LaY5NiCuGe4 (P2/c)
functional: DFT-r2SCAN
heat of formation: -0.74 eV per atom

Ca23PtSb8(BO3)8 (P-6m2)
functional: r2SCANh
heat of formation: -2.51 eV per atom

Hf2Ni3 (Cmcm)
functional: DFT-r2SCAN
remark: the magnetic order is undecided
maximum atomic magnetic moment μ_max: 0.29 μ_B
saturation magnetic polarisation J_s: 0.00 T
absolute value of the spin polarization at E_F: 0.00 %
lowest energy among non-FM spin configurations, referenced to FM: -2 meV per magnetic atom

Sr3PtSn2O9 (P21/c)
functional: DFT-r2SCAN
magnetic moment per atom: 0.00 μB per atom

Sc3Zr6Hg4B16 (P-3m1)
functional: DFT-r2SCAN
magnetic moment per atom: 0.00 μB per atom

AgHg2InS4 (I-42m)
functional: r2SCAN+rVV10
bulk modulus B_0: 62 GPa

CsNaF2 (102) surface (Pnma)
functional: r2SCAN+rVV10
specific surface energy: 0.38 J/m²

Ca4La6IrPd39Al10 (Pmmm), interstitial B
functional: DFT-r2SCAN
binding energy of an extra boron atom to the host lattice: 3.22 eV
volume occupied by a single inserted B atom: 6.1 Å^3

NbIO6 (R-3)
functional: DFT-HSE06
magnetic moment per atom: 0.00 μB per atom

ThZrO4 (P21)
functional: DFT-HSE06
computed min. direct gap: 5.80 eV

pyrochlore Y2Hf2O7 (Fd-3m), (211) surface, against: InP
functional: band alignment (HSE06, as a correction to r2SCAN)
E_CBM − E_CBM(InP) at the HSE06 level: 3.23 eV
HSE06 valence band offset (hole barrier) from InP: 0.21 eV
minimum carrier injection barrier from InP at the lowest-energy surface in HSE06: 0.21 eV

KNaY2Zr2O8 (P-421m)
functional: DFT-HSE06
computed band-gap energy: 5.07 eV

Sr3Ca3CuNi4O15 (R3)
functional: DFT-HSE06
computed min. direct gap: 2.74 eV

HfNiSb (F-43m)
functional: DFT-r2SCAN
atomic volume: 18.6 A^3/atom

PbHf2O6 (Pbcn)
functional: DFT-r2SCAN
calculated density: 9.58 g/cm3
signed distance to the hull of all other phases (positive above): 36 meV atom⁻¹
E_coh: 6.44 eV per atom

Cu2Sb-type MnAlGe (P4/nmm)
functional: DFT-r2SCAN
maximum atomic magnetic moment μ_max: 2.56 μ_B
saturation magnetic polarisation J_s: 0.62 T
absolute value of the spin polarization at E_F: 45 %
lowest energy among non-FM spin configurations, referenced to FM: 24 meV per magnetic atom
lab value: ordered moment = 1.4 μB (powder, for Mn, neutron diffraction), saturation magnetisation = 0.36 T